Simulation summary

HSE06 predicts that monoclinic CeCl₂F₆ in #5 has a theoretical minimum vertical gap between the valence and conduction bands of 2.32 eV.

HSE06 gives NaPO3 in P21 a theoretical minimum vertical gap between the valence and conduction bands of 7.36 eV.

HSE06 predicts that tetragonal Li₂HgSiTe₄ in #121 has a theoretical minimum vertical gap between the valence and conduction bands of 1.57 eV.

HSE06 gives orthorhombic SnWO₄ a theoretical minimum vertical gap between the valence and conduction bands of 2.00 eV and a theoretical E_gap with SO coupling of 1.89 eV. Measurements on SnWO4 (Pnna) find a band gap of 1.7 eV (α, orthorhombic). Measurements on SnWO4 (β, cubic, P213) find a band gap of 2.6 eV.

HSE06 predicts that orthorhombic Li₃GaAl₂O₆ in #33 has a theoretical minimum vertical gap between the valence and conduction bands of 6.32 eV.

HSE06 gives CuGaSi2As4 in I-4 a theoretical minimum vertical gap between the valence and conduction bands of 1.29 eV and a D_calc of 4.80 g cm⁻³.

HSE06 gives tetragonal NaBr₂Cl in #123 a theoretical minimum vertical gap between the valence and conduction bands of 2.44 eV.

HSE06 gives cubic Li₂MgSi in #216 a theoretical minimum vertical gap between the valence and conduction bands of 2.58 eV.

HSE06 gives NaTl2ScF6 in Fm-3m a theoretical minimum vertical gap between the valence and conduction bands of 5.68 eV.

HSE06 predicts that Na2HfF6 in P21/c has a theoretical minimum vertical gap between the valence and conduction bands of 9.33 eV.

HSE06 predicts that NaBaCuO3 in Cmcm has a theoretical minimum vertical gap between the valence and conduction bands of 1.76 eV.

HSE06 predicts that behierite (TaBO₄) has a theoretical minimum vertical gap between the valence and conduction bands of 5.30 eV and a D_calc of 8.05 g cm⁻³. As measured, TaBO4 (I41/amd) has a density of 7.86 g/cm³ (behierite).

HSE06 predicts that orthorhombic GaSCl in #58 has a theoretical minimum vertical gap between the valence and conduction bands of 4.33 eV.

r2SCAN+rVV10 gives SnBrCl in Pnma a theoretical minimum vertical gap between the valence and conduction bands of 3.25 eV.

HSE06 gives orthorhombic Rb₃KPd₂O₄ in #25 a theoretical minimum vertical gap between the valence and conduction bands of 3.22 eV.

HSE06 predicts that pyrophyllite-1Tc (AlSi₂O₅(OH)) has a theoretical minimum vertical gap between the valence and conduction bands of 7.75 eV.

HSE06 predicts that trigonal SnSb₄Te₇ in #164 has a theoretical minimum vertical gap between the valence and conduction bands of 0.41 eV.

HSE06 gives monoclinic Lu₂AgCuTe₄ in #10 a theoretical minimum vertical gap between the valence and conduction bands of 1.49 eV.

r²SCAN gives orthorhombic CsHgAs in #63 a theoretical minimum vertical gap between the valence and conduction bands of 1.18 eV.

HSE06 gives trigonal RbKTeO₃ in #147 a theoretical minimum vertical gap between the valence and conduction bands of 4.93 eV.

r2SCAN+U predicts that rhombohedral La₂CoAlO₆ in #148 has a theoretical minimum vertical gap between the valence and conduction bands of 2.67 eV.

HSE06 gives triclinic P₄O₇ in #1 a theoretical minimum vertical gap between the valence and conduction bands of 5.87 eV, a D_calc of 2.13 g cm⁻³ and a decomposition energy (negative if stable) of 79 meV/atom.

HSE06 predicts that tetragonal AuI₂Br in #140 has a theoretical minimum vertical gap between the valence and conduction bands of 1.09 eV.

r²SCAN predicts that SrCaLaH7 in P3m1 has a theoretical minimum vertical gap between the valence and conduction bands of 2.18 eV.

r2SCAN+rVV10 predicts that orthorhombic TlInCl₂ in #59 has a theoretical minimum vertical gap between the valence and conduction bands of 2.00 eV.

r²SCAN gives Li4ZnPF3 in Cmcm a theoretical minimum vertical gap between the valence and conduction bands of 1.55 eV.

HSE06 predicts that orthorhombic Pr₂ScRhO₆ in #26 (remark: 4f levels left out) has a theoretical minimum vertical gap between the valence and conduction bands of 2.30 eV.

HSE06 predicts that orthorhombic RbAu in #62 has a theoretical minimum vertical gap between the valence and conduction bands of 0.84 eV.

r2SCAN+rVV10 predicts that tetragonal HI in #86 has a theoretical minimum vertical gap between the valence and conduction bands of 4.25 eV.

HSE06 gives monoclinic AlIBr₄ in #5 a theoretical minimum vertical gap between the valence and conduction bands of 2.69 eV.

HSE06 predicts that tetragonal TlSe has a theoretical minimum vertical gap between the valence and conduction bands of 1.08 eV. Experiment gives it a smallest direct gap of 1.05 eV (along c, polarised optical measurement).

HSE06 gives tetragonal Ba₂ZrO₃F₂ in #119 a theoretical minimum vertical gap between the valence and conduction bands of 4.65 eV.